alpha-AgVO3(001) surface, slab thickness = 5.3 Å by HSE -> computed Eg (direct) 3.414 eV
powellite (CaMoO4), (101)-oriented surface, slab thickness = 9.5 Å by HSE -> computed Eg (direct) 5.389 eV [measured: bulk CaMoO4 (tetragonal scheelite, I41/a): band gap 4.5 eV (single crystal, optical absorption)]
monoclinic Mg2HfO4 [C2/m, monoclinic] by mTASK -> computed Eg (direct) 6.217 eV
Ba2SiO4 [P21/m], (010) surface, 14.2 Å film by HSE12s -> computed Eg (direct) 5.006 eV